DFT results

PET-OMat-S (machine-learned potential) gives Fe₃CoS₂Se₂ in Pm, No. 6 (-2% [100] uniaxial strain) an energy relative to the unstrained cell of 3.090 meV/atom and a uniaxial stress, positive in tension of -3.856 GPa.

PBE predicts that VZr₃N₄ in Cmmm, No. 65 has a net moment of 0.18 μB per atom.

MACE-MPA-0 (machine-learned potential) gives ordered Hg₀.₅Zn₀.₅Se₀.₅Te₀.₅ in P2, No. 3 an energy of formation of -0.27 eV per atom.

PBE gives W₂MoN₃ in Amm2, No. 38 (biaxially strained by -3% in the (010) plane) (remark: doubtful) an energy relative to the unstrained cell of 46.68 meV/atom.

PBEsol predicts that an ultrathin sheet of InTe (remark: without LO-TO splitting) has a top optical phonon of 206 cm⁻¹.

PBE predicts that Lu₂Ni₂₁B₆ in Fm-3m, No. 225 has an energy of formation of -0.37 eV per atom.

PET-OMAD-S (machine-learned potential) predicts that HgBa₂Ca₂Cu₃O₈ in P4/mmm, No. 123 (biaxially strained by +0.5% in the (001) plane) has a volume of 14.7 Å³ per atom.

PBEsol gives cubic LaTiO3 in Pm-3m (at 4 GPa) (remark: without LO-TO splitting) a top optical phonon of 666 cm⁻¹. In experiments on LaTiO3 (Pnma) at ambient pressure, the highest zone-centre phonon is 655 cm⁻¹ (300 K, polarized micro-Raman).